Computed values

Formula & Symmetry & Case & Method & Remark & Result & experiment \\
\hline
C54 TiSi2 & Fddd & - & DFT-PBE & - & near-Fermi-level density of states (DOS, window half-width ≈ 0.2 eV) 0.362 states/eV per atom & - \\
high-temperature clinoenstatite (MgSiO3) & - & (001) surface plane, 7.4 Å film & DFT-PBE & - & E_vac − E_CBM 3.26 eV & - \\
In4Sb2AsP & P-42m & - & DFT-PBE & doubtful & elastic Debye temperature θ_D 200.3 K & - \\
Ni8Ag2Cu2Sn3Sb & I4/mmm & - & DFT (LDA) & - & formation energy from the elements -0.06 eV atom⁻¹ & - \\
(010) Hf2CN surface & Pmmn & 6.9 Å film & DFT-PBE & - & mean nearest-neighbor separation 2.235 Å; distance between the top and bottom atomic planes of the slab 4.684 Å; minimum atomic pair distance r_min 2.166 Å & - \\
Sb2S3 & R-3m & under -0.5% of biaxial strain in the (0001) plane & DFT (r2SCAN) & - & calculated widest DOS gap near the Fermi level E_F 0.392 eV; calculated energy gap between occupied and unoccupied states 0.392 eV & unstrained Sb2S3 (Pnma): band gap = 1.7 eV (0 K) \\
BaCl2 & - & (10-10) film, about 14 Å thick, with Br for the outermost Cl & HSE06@PBE & - & IP 7.79 eV & - \\
(11-20) Ga2NAs surface & R3m & 3.6 Å film & DFT-PBEsol & - & calculated energy band gap 2.03 eV & - \\
Ag2Ti3TeP6O24 & R3 & Ti_i^{0}, 36-atom cell & DFT-PBEsol & doubtful & max. atomic spin moment m_s 0.912 μ_B & - \\
ZrSi2 & - & (110) film, about 7 Å thick, with Ti for the outermost Zr & DFT-PBEsol & doubtful & near-Fermi-level density of states (DOS, window half-width ≈ 0.2 eV) 0.403 states/eV per atom & - \\
Ca2TiMn2O8 & C2/m & - & hybrid DFT (HSE06) & - & calculated energy band gap 3.61 eV & - \\
(001) SnS2 surface & Fd-3m & 5.3 Å film & DFT (r2SCAN) & - & IP 6.16 eV & SnS2 (2H polytype, hexagonal layered, P-3m1): ionisation energy = 6.44 eV (single crystal, (001) face, 300 K, XPS valence band and secondary electron cut-off) \\
BeCdSeS & Pmm2 & - & DFT-PBEsol & - & calculated widest DOS gap near the Fermi level E_F 1.497 eV; calculated energy gap between occupied and unoccupied states 1.497 eV & - \\
SrNbO3 & R-3m & - & MACE-MPA-0 (machine-learned potential) & - & mean atomic volume 13.6 Å^3/atom & SrNbO3 (Pnma): volume = 13.07 Å³/atom (diffraction) \\
(110) CsKF2 surface & P4/mmm & 11.7 Å film & HSE06@PBE & - & calculated lowest direct band-gap energy E_dir 6.277 eV & - \\
Pd3Ni4Ge4Si & Fmm2 & Co_Pd (site 1 of 2), 1 in 6 & DFT (r2SCAN) & doubtful: the average over energy may be far from the value at the Fermi level itself, and can even change the other way & near-Fermi-level density of states (DOS, window half-width ≈ 0.4 eV) 0.463 states/eV per atom & - \\